Computed values

r²SCAN run on C₄ScTa₄ (I4/m) finished: net moment = 0.00 μB per atom
r²SCAN run on CdZn3As4O14 (P21) finished: density = 4.96 g/cm³, energy above competing phases = 21 meV/atom, cohesive energy = 4.04 eV/atom
r²SCAN run on LiO₃Sb (R3̄) finished: volume = 11.3 Å³ per atom [lab value: LiO3Sb (Pnna): volume = 10.78 Å³/atom (diffraction)]
r²SCAN run on Ba₃Ga₆O₁₃ (C2) finished: volume = 15.5 Å³ per atom